formula; space group; case; functional; remark; result; experiment
B6As; R-3m; (10-11) surface, 9.7 Å film; PBEsol; -; ionization potential (IP) 5.46 eV; -
orthorhombic Ca2AgZn(010) surface; Amm2, #38; d_slab = 8.1 Å; PBEsol; -; work function φ 3.17 eV; -
wurtzite InN; P63mc; -; PBEsol+D3; -; average volume per atom 15.6 Å3/atom; volume = 15.39 Å³/atom (diffraction)
orthorhombic Sc4AlInN6; Cmmm, #65; -; PBE; -; formation energy from the elements -1.33 eV/atom; -
orthorhombic PtPdGe2(010) surface; Pmc2_1, #26; d_slab = 18.8 Å; PBE; -; surface energy 1.52 J/m^2; -
Pt3Au2Cu; C2/m; -; PBE; -; "length of lattice vector a 9.511 Å; unit-cell edge length b 2.816 Å; c 7.788 Å; calculated density 18.30 g cm⁻³; average nearest-neighbor distance ⟨dNN⟩ 2.736 Å; β (conventional cell) 114.9 deg"; -
trigonal TaWS2Se2; P3m1, #156; neutral Vac_W, pure-element reservoirs, 24-atom supercell; r2SCAN; doubtful: it includes the strain energy of another functional's geometry; E_f 5.28 eV; -
orthorhombic Zn3CdTe2Se2; Cmm2, #35; -; optB88-vdW; -; average electron effective mass 0.07 m₀; -
orthorhombic Li2HOI(001) surface; Pnma, #62; d_slab = 6.5 Å; PBE+D4; -; ionization potential (IP) 5.97 eV; -
orthorhombic CSiO4; C222_1, #20; -; PBE; -; average volume per atom 10.6 Å3/atom; -
trigonal InAlNSb; P3m1, #156; neutral Sb_Al, calculated in a cell of 36 atoms; r²SCAN+rVV10; -; density of electronic states g(E) within roughly 0.4 eV on either side of the Fermi level 0.232 states/eV per atom; -
rock-salt hafnium mononitride; -; Se_N, 1/16 substitution; r2SCAN; -; density of electronic states g(E) within roughly 0.4 eV on either side of the Fermi level 0.286 states/eV per atom; -
monoclinic SiSn; Cm, #8; -; PBE; -; formation energy from the elements 0.15 eV/atom; -
hexagonal cadmium(II) sulfide(10-10) surface; -; d_slab = 10.9 Å; vdW-DF2; doubtful: it includes the strain energy of another functional's geometry; surface energy 0.45 J/m^2; -
monoclinic ZrTi3Si4; Pm, #6; W_Zr, 1/4 substitution; LAK; -; density of electronic states g(E) within roughly 0.4 eV on either side of the Fermi level 0.351 states/eV per atom; -
cubic ReSTe(001) surface; F-43m, #216; d_slab = 5.1 Å; PBE; -; surface energy 0.50 J/m^2; -